First-principles data

B2 ScIr [Pm-3m] / MS2 / lattice constant a 3.201 Å; vs experiment: a = 3.205 Å (CsCl type)
claudetite (As2O3) / r²SCAN+D4 / lattice constant a 4.540 Å / unit-cell parameter b 12.912 Å / c lattice constant 6.710 Å / unit cell parameter beta 127.84 degrees; vs experiment: a = 4.546, b = 13.001 Å (X-ray diffraction, on the paper's own axes)
CrAs [Pnma] / LDA / lattice constant a 5.562 Å / unit-cell parameter b 3.174 Å / c lattice constant 6.009 Å; vs experiment: a = 5.741, b = 3.486, c = 6.222 Å (diffraction, on the paper's own axes)
tetragonal Na3PS4 [P-421c] / MS2 / lattice constant a 6.918 Å / c lattice constant 7.063 Å; vs experiment: a = 6.956, c = 7.088 Å (tetragonal, powder XRD)
Tl3PS4 [Pnma] / MS2 / lattice constant a 8.883 Å / unit-cell parameter b 10.804 Å / c lattice constant 9.070 Å; vs experiment: a = 8.733, b = 10.849, c = 8.959 Å (diffraction, on the paper's own axes)
BaCuB2O5 [C2] / r²SCAN / lattice constant a 6.470 Å / unit-cell parameter b 9.159 Å / c lattice constant 4.020 Å / unit cell parameter beta 96.25 degrees; vs experiment: a = 6.485, b = 9.165, c = 3.971 Å (on the paper's own axes)
scheelite ZrGeO4 / revPBE / lattice constant a 4.933 Å / c lattice constant 10.791 Å; vs experiment: a = 4.871, c = 10.57 Å (scheelite)
EuGa2Se4 [Fddd] / GGA-PBEsol / lattice constant a 12.686 Å / unit-cell parameter b 20.987 Å / c lattice constant 21.210 Å; vs experiment: a = 12.736, b = 21.336, c = 21.579 Å (diffraction, on the paper's own axes)
rutile CrO2 [P42/mnm] / vdW-DF-cx / lattice constant a 4.402 Å / c lattice constant 2.899 Å; vs experiment: a = 4.41 Å
LaPd2As2 [I4/mmm] / PBE0 / lattice constant a 4.337 Å / c lattice constant 10.296 Å
Mg2Pb [Fm-3m] / vdW-DF2 / lattice constant a 7.085 Å; vs experiment: a = 6.81 Å (anti-fluorite, 298 K)
skutterudite CoAs3 / LDA / lattice constant a 8.089 Å; vs experiment: a = 8.206 Å (skutterudite, 298 K)
Rb4Ge(P2S6)2 [C2/c] / r²SCAN+D3 / lattice constant a 12.192 Å / unit-cell parameter b 8.001 Å / c lattice constant 23.540 Å / unit cell parameter beta 100.24 degrees
zinc-blende AlP / r²SCAN+D3 / lattice constant a 5.457 Å; vs experiment: a = 5.47 Å (zincblende, 298 K)
Ti2Ga [P63/mmc] / rev-vdW-DF2 / lattice constant a 4.504 Å / c lattice constant 5.414 Å; vs experiment: a = 4.51, c = 5.5 Å (B8_2)
Ti2Ag [I4/mmm] / MS2 / lattice constant a 2.949 Å / c lattice constant 11.664 Å; vs experiment: a = 2.96, c = 11.85 Å (MoSi2 type (C11b), converted to the accepted unit cell)